First-principles data

Calculations on CdCrO4 [I41/amd] with DFT (PBEsol) yield a cell volume per atom of 12.9 Å³/atom. As measured, CdCrO4 (Cmcm) has a volume of 14.29 Å³/atom (diffraction).
Calculations on MgCdS2 [R3m] with WC yield a cell volume per atom of 24.1 Å³/atom.
Calculations on LiF2H [R-3m] (+2% biaxial strain in the (0001) plane) with PBE+D3(BJ) yield a cell volume per atom of 8.8 Å³/atom.
Calculations on hexagonal cupric selenide (biaxially strained by -0.75% in the (0001) plane) with MACE-MPA-0 (machine-learned potential) yield a cell volume per atom of 20.4 Å³/atom. In the lab, unstrained CuSe (P63/mmc) shows a volume of 19.31 Å³/atom (diffraction).
With DFT (PBEsol), we obtain for VOF (vanadium(III) oxyfluoride) [P2₁/c] a cell volume per atom of 10.0 Å³/atom.
Calculations on Hg5S3SeTe [R3m] (-1.5% biaxial strain in the (0001) plane) with DFT (PBEsol) yield a cell volume per atom of 27.4 Å³/atom.
Calculations on Gd₃Ir₆GeSi₂ [P6₃/mmc] with PBE+U yield a cell volume per atom of 17.5 Å³/atom.
Calculations on CdZnS₂ [P3m1] with DFT (PBEsol) yield a cell volume per atom of 21.8 Å³/atom.
With MEAM (force field), we obtain for NiAl2 [P-3m1] (+1% biaxial strain in the (0001) plane) a cell volume per atom of 14.2 Å³/atom.
With PET-OMat-S (machine-learned potential), we obtain for In2AlSb3 [I-4m2] a cell volume per atom of 34.3 Å³/atom.
With PET-OMat-S (machine-learned potential), we obtain for K₄ZnCSe [R3m] (biaxially strained by -3% in the (0001) plane) a cell volume per atom of 30.9 Å³/atom.
With MACE-MPA-0 (machine-learned potential), we obtain for GdRh [Pm3̄m] (under an applied pressure of 4 GPa) a cell volume per atom of 20.0 Å³/atom. As measured, GdRh (Pm-3m) at ambient pressure has a volume of 20.27 Å³/atom (diffraction).
With DFT (PBEsol), we obtain for Ti₂NbMo₃ [Cmmm] a cell volume per atom of 15.7 Å³/atom.
With rigid-ion Morse (force field), we obtain for ZrSiO4 [Amm2] a cell volume per atom of 24.4 Å³/atom. Measurements on ZrSiO4 (I41/amd) find a volume of 10.86 Å³/atom (diffraction).
Calculations on CuInAl₄S₈ [R3m] (biaxially strained by -1.5% in the (112̄0) plane) with DFT (PBE) yield a cell volume per atom of 18.5 Å³/atom.
With DFT (PBEsol), we obtain for LuVIn [Fmm2] a cell volume per atom of 20.6 Å³/atom.
With PET-MAD-S 1.6 (machine-learned potential), we obtain for CuPt-ordered In₂AsSb a cell volume per atom of 31.6 Å³/atom.
Calculations on Sn₇Si₅ [P3m1] (biaxially strained by -3% in the (0001) plane) with DFT (PBE) yield a cell volume per atom of 28.2 Å³/atom.
With PET-OMat-S (machine-learned potential), we obtain for 33R-carborundum (uniaxial [112̄0] strain of -1.5%) a cell volume per atom of 10.4 Å³/atom. As measured, unstrained SiC (P3m1) has a volume of 10.35 Å³/atom (diffraction).
With DFT (PBEsol), we obtain for SrBi [Cmcm] a cell volume per atom of 35.8 Å³/atom.
Calculations on NaCuGa₂O₄ [P6̄m2] with MACE-MPA-0 (machine-learned potential) yield a cell volume per atom of 12.0 Å³/atom.
Calculations on Sr₂CuCrF₉ [P2₁] with PBE+U yield a cell volume per atom of 14.3 Å³/atom.
With DFT (PBE), we obtain for WTaC₂ [P4/mmm] a cell volume per atom of 10.8 Å³/atom.
Calculations on CaPbTi₂O₆ [P4/mmm] with CHGNet 0.3.0 (machine-learned potential) yield a cell volume per atom of 12.1 Å³/atom.